Calculated properties

Formula; Space group; Case; Method; Remark; Result; measured
NaSi; C2/c, monoclinic; hydrogen in an interstitial position (H_i); the study of a defect (r²SCAN, against HSE06's band edges); -; defect formation enthalpy at mid-gap EF under the growth conditions most favourable to the defect 1.14 eV; -
NaCuTe; P63/mmc; (0001) surface; r²SCAN+rVV10; -; surface energy 0.50 J/m2; -
(10-12)-oriented Nd2MgN2Se surface; P6_3/mmc, hexagonal; -; r2SCAN; -; surface energy 0.78 J/m2; -
(10-12)-oriented Ti2InN MAX phase surface; -; -; r²SCAN+rVV10; -; surface energy 2.02 J/m2; -
Ba3PtN; P21/c; -; r²SCAN+rVV10; -; formation energy from the elements -0.67 eV atom⁻¹; -
Th2Ni7RhP; Amm2, orthorhombic; -; r2SCAN; -; net magnetic moment μ 0.00 Bohr magnetons per atom; -
(111)-oriented RhPtGe surface; Pnma, orthorhombic; -; r2SCAN; -; surface energy 1.63 J/m2; -
Mg-doped CuGaO2 (10^20.65 cm⁻³) grown at 1100 °C with an anion share of 0.8 and a Cu share of 1; -; -; our DFT code (r²SCAN); a lower limit; log10 of the solubility limit in cm⁻³ 21.50; -
CdZnGeO4; I212121; -; r2SCAN; -; V/N 13.1 Å^3/atom; -
hexagonal GdCl3; -; -; r2SCAN; the magnetic order is undecided; net magnetic moment μ 1.75 Bohr magnetons per atom; saturation moment per atom 1.75 μB
orthorhombic Sb2Se3; -; -; r²SCAN+rVV10; -; V/N 27.8 Å^3/atom; volume 26.92 Å³/atom (diffraction)
ZnSe (dopant: As, doping density: 10^18/cm³, growth: 600 °C at anion share 0.1); -; -; VASP (PBEsol); -; "decimal logarithm of the hole number density per cubic centimetre 16.96; log₁₀(compensating charge density/cm⁻³) 13.99; dopant supersaturation -0.129 eV"; -